## hexagonal Ga$_{2}$PdPtZr$_{2}$ (P$\bar{6}$m2)
DFT-PBEsol results
ΔH$_{f}$: -0.9 eV/atom

## rhombohedral Sn$_{7}$S$_{6}$Se (R$\bar{3}$), +2.25% equibiaxial strain in (11$\bar{2}$0)
PET-MAD-S 1.6 (machine-learned potential) results
ΔE vs. the undeformed cell: 3.880 meV/atom
mean biaxial stress (tension positive): 0.972 GPa

## ZrS2 (R-3m)
rev-vdW-DF2 results
theoretical energy band gap: 0.7 eV
observed: ZrS2 (1T, P-3m1): band gap 1.7 eV

## orthorhombic ordered Zr$_{0.5}$Ti$_{2.5}$GaO (Amm2)
DFT-r2SCAN results
D$_{calc}$: 5.950 g/cm^3
mean nearest-neighbour distance: 2.230 angstrom
lattice parameter a: 8.421 angstrom
lattice parameter b: 3.166 angstrom
unit-cell edge length c: 10.51 angstrom
average nearest-neighbor distance at the 2-coordinate Ti site: 2.115 angstrom

## Ta4Ru (I4/m)
rev-vdW-DF2 results
density of electronic states g(E) within roughly 0.2 eV on either side of the Fermi level: 0.639 states/eV per atom

## cubic Rb$_{3}$N (Pm$\bar{3}$m)
DFT-PBEsol results
density of electronic states g(E) within roughly 0.2 eV on either side of the Fermi level: 1.410 states/eV per atom
Fermi velocity averaged over the Fermi surface: 1.757 10⁵ m/s
polycrystalline shear modulus in the Voigt-Reuss-Hill approximation: 2.73 GPa
modulus of elasticity (Hill average): 7.44 GPa
elastic stiffness c11: 11.91 GPa
elastic stiffness c12: 7.78 GPa

## antiperovskite Sr3SnO (Pm-3m), -3% biaxial strain in the (001) plane, other dimensions held
TPSS results
ΔE vs. the undeformed cell: 19.37 meV/atom
mean biaxial stress (tension positive): -4.021 GPa

## TiSnPtS6 (P3m1), +1.6% biaxial strain in the (0001) plane
TASK results
theoretical direct band gap: 0.635 eV

## Pd2Pb (P63/mmc), +1% biaxial strain in the (0001) plane
DFT-PBEsol results
remark: doubtful: the average over energy may be far from the value at the Fermi level itself, and can even change the other way
density of electronic states g(E) within roughly 0.2 eV on either side of the Fermi level: 0.487 states/eV per atom

## trigonal MgGeIn$_{2}$O$_{5}$ (P3m1)
DFT-HSE06 results
theoretical energy band gap: 2.0 eV

## rhombohedral LaBr$_{3}$ (R$\bar{3}$)
HSE06+D3 results
effective mass of electrons: 1.94 m_e

## hexagonal Bi$_{2}$VZr$_{3}$Ti$_{3}$ (P$\bar{6}$2m)
PET-OMat-S (machine-learned potential) results
bulk elastic modulus: 93 GPa

## monoclinic TiWSr$_{2}$O$_{6}$ (C2/m), uniaxially strained by -2.4% along [100]
DFT-HSE06 results
density of electronic states g(E) within roughly 0.2 eV on either side of the Fermi level: 0.240 states/eV per atom
ΔE vs. the undeformed cell: 5.454 meV/atom
applied uniaxial stress (σ > 0 for tension): -5.998 GPa

## rhombohedral In$_{2}$Zn$_{2}$S$_{5}$ (R3m), -0.75% equibiaxial strain in (11$\bar{2}$0)
r2SCAN+D3(BJ) results
cell volume per atom: 22 Å^3/atom
observed: unstrained In2Zn2S5 (R3m): volume 22.00 Å³/atom (diffraction)

## monoclinic Au$_{2}$Ba$_{3}$P$_{4}$ (C2/m)
HISS results
cell volume per atom: 25 Å^3/atom

## CaScIn6 (P4/mmm)
DFT (LDA) results
theoretical energy band gap: 0.0 eV

## triclinic C$_{6}$H$_{4}$F$_{8}$N$_{2}$O$_{6}$ (P$\bar{1}$), +1.6% equibiaxial strain in (100)
HISS results
theoretical energy band gap: 7.3 eV

## rhombohedral BiSc$_{2}$SbO$_{6}$ (R3)
DFT-r2SCAN results
remark: doubtful
mean nearest-neighbour distance: 2.044 angstrom
unit-cell edge length c: 14.76 angstrom

## monoclinic NbTlBa$_{2}$O$_{6}$ (C2/m)
DFT-HSE06 results
ΔH$_{f}$: -2.5 eV/atom

## triclinic WCrO$_{4}$ (P$\bar{1}$)
DFT-PBEsol results
total magnetic moment per atom: 0.5 Bohr magnetons per atom

## monoclinic C$_{6}$H$_{8}$P$_{8}$S$_{8}$ (C2/m), at 3 GPa
HSE06+D3(BJ) results
density of electronic states g(E) within roughly 0.4 eV on either side of the Fermi level: 0.118 states/eV per atom

## orthorhombic HgAg$_{2}$Yb$_{3}$Ge$_{3}$ (Imm2)
DFT-r2SCAN results
D$_{calc}$: 10.08 g/cm^3
mean nearest-neighbour distance: 2.809 angstrom
lattice parameter a: 8.531 angstrom
lattice parameter b: 12.46 angstrom
unit-cell edge length c: 7.146 angstrom

## MgCd4Se5 (I-4)
DFT-r2SCAN results
minimum optical phonon frequency ω$_{min}$ at the Γ point (imaginary modes negative): 48.71 1/cm

## trigonal VTe$_{2}$ (P$\bar{3}$m1)
r2SCAN+rVV10 results
total magnetic moment per atom: 0.4 Bohr magnetons per atom